Simulation summary

Calculations on scheelite zirconium germanate with r2SCAN+rVV10 yield a maximum acousto-optic figure of merit M_2 for longitudinal waves of 1.26 10⁻¹⁵ s³/kg, a maximum n⁷p²/(ρv) for Brillouin scattering of 57.0 10⁻⁹ m² s/kg, a pressure coefficient of the mean refractive index of -1.15 10⁻³ per GPa and a highest photoelastic stress coefficient of 5.18 per TPa.
Calculations on S2 Sc1 in C2/m with r²SCAN yield a formation energy from the elements of -1.8 eV per atom.
Calculations on sodium zinc orthosilicate (Na2ZnSiO4) in Pc with r2SCANh (remark: without LO-TO splitting) yield a top zone-centre optical mode of 972 cm-1.
Calculations on half-Heusler HfNiSn in F-43m with r²SCAN yield a formation energy from the elements of -0.7 eV per atom.
With r2SCAN+rVV10, we obtain for Ag1 Al1 Ge1 Se4 in I-4 a volume of 25 A^3/atom.
With B3LYP, we obtain for ordered Mg0.25Zn0.75O in Cm a calculated bandgap of 3.4 eV. Measurements on Mg0.25Zn0.75O (alloy, wurtzite, P63mc) find a band gap of 3.8 eV (film, 300 K, optical absorption).
With r²SCAN, we obtain for K6Ti2O7 in P21/c a modulus of rigidity of 18 GPa and a modulus of elasticity of 47 GPa.
With r2SCAN+rVV10, we obtain for zinc-blende beryllium polonide a ρ of 7.25 g/cm^3, a formation energy with respect to competing phases of -105 meV/atom and a cohesive energy E_c of 3.28 eV per atom. When BePo (F-43m) is measured, the density is 7.3 g/cm³ (sphalerite).
Calculations on cadmium orthogermanate (Cd2GeO4) in P4322 with HSE yield a volume of 12 A^3/atom. Measurements on Cd2GeO4 (Pnma) find a volume of 13.54 Å³/atom (diffraction).
Calculations on LiNi2Si in Fm-3m (start: PBEsol) with G₀W₀@PBEsol yield a τ_e at 2 eV (G₀W₀, PBEsol starting point) of 5.2 fs, a hot-electron inelastic scattering length at 2 eV by G0W0 starting from PBEsol of 5.0 nm, a quasihole lifetime at 2 eV from one-shot GW on top of PBEsol of 3.6 fs, a hole inelastic mean free path at 2 eV (G0W0 on top of PBEsol) of 0.6 nm and a hot-electron inelastic scattering length at 5 eV by G0W0 starting from PBEsol of 1.9 nm.
With r²SCAN, we obtain for Ag2 O4 Si1 Zn1 in Pc a m_h* along the heaviest direction of 12.54 m₀, a vertical energy spacing from the valence band edge to the next band below of 0.05 eV, a smallest energy separation to the next band among states near the valence band maximum of 0.00 eV and a splitting between the spin-up and spin-down valence band maxima of 0.00 eV.
Calculations on Li1 P1 Sr1 in P63/mmc with r²SCAN yield a magnetization M of 0.0 Bohr magnetons per atom.
Calculations on Mg3TeSe2 in Cmc21 with r2SCAN+rVV10 yield a ρ of 3.51 g/cm^3, a formation energy with respect to competing phases of 20 meV/atom and a cohesive energy E_c of 3.53 eV per atom.
Calculations on ordered In0.5Al0.5BO3 in R-3 with a learned potential, quasi-harmonic to first order, on a structure that the potential relaxed and DFT didn't yield a coefficient of linear thermal expansion parallel to c at 300 K (machine learning force field) of 8.8 ppm/°C.
With Boltzmann equation in r2SCAN, we obtain for As1 Be1 P1 Si1 in Cc a fractional contribution of intermode tunnelling to κ_ph at T = 300 K from the phonon Boltzmann equation in r2SCAN of 0.09 %, an anisotropy factor κ_lat(max)/κ_lat(min) at T = 300 K from the BTE with the r2SCAN meta-GGA of 1.09, a lattice thermal conductivity along the least conductive direction at 300 K (BTE, r2SCAN) of 73.36 W/(m·K), a mode-averaged phonon linewidth normalized by frequency at 300 K with the r2SCAN meta-GGA of 0.3 % and a directionally averaged lattice thermal conductivity κ_L at 300 K from the r2SCAN phonon BTE of 76.01 W/(m·K).
Calculations on GaSCl in Pca21 with TASK yield a calculated bandgap of 4.8 eV.